Calculated properties

Within LDA, SnC [#166] is found to have a DOS within ~0.2 eV of E_F of 0.104 states/eV per atom, a shear modulus (VRH average) of 54.26 GPa, an E_Hill of 140.0 GPa, a C11 of 229.8 GPa, a C12 of 61.25 GPa and a C13 of 36.14 GPa.
AlCoPtNi [#47] was studied in WC, where its magnetic moment per atom equals 0.4 μ_B/atom.
TeSe3 [Cmmm] was studied in r²SCAN, where its atomic volume equals 25 A^3/atom.
Within RPBE, B2 ZnAg is found to have a bulk modulus K of 77 GPa.
Within LDA, Na₂O [#225] (uniaxial strain ε = -1.2% along [111]) is found to have an elastic strain energy of 0.485 meV per atom and an axial stress under uniaxial loading (tensile positive) of -0.971 GPa.
Within GGA-PBE, CoPd [#187] is found to have an atomic volume of 14 A^3/atom.
Li₃OCl [#221] (under biaxial strain of +0.75% in the (111) plane) was studied in GGA-PBEsol (remark: without LO-TO splitting), where its highest optical phonon frequency at Γ equals 555 1/cm.
HgZn₃S₃Te [#8] (uniaxial strain ε = -1.5% along [001]) was studied in GGA-PBEsol, where its atomic volume equals 22 A^3/atom.
MgZnO₂ [#160] (under biaxial strain of +2.4% in the (0001) plane) was studied in PBE0, where its theoretical energy band gap equals 4.0 eV. Experimentally, MgZnO2 (alloy, P63mc) has a band gap of 4.5 eV (film).
WMoP₂I₂ [#187] was studied in PBE+D3(BJ), where its atomic volume equals 19 A^3/atom.
Within rigid-ion Morse (force field), Ba2ZrSnO6 [P4/mmm] (+1% biaxial strain in the (001) plane) is found to have a lowest zone-centre optic mode frequency (negative when imaginary) of 94.13 1/cm.
Mg₂CdZn₂S₅ [#160] was studied in GGA-PBEsol, where its m_e* equals 0.18 m_0.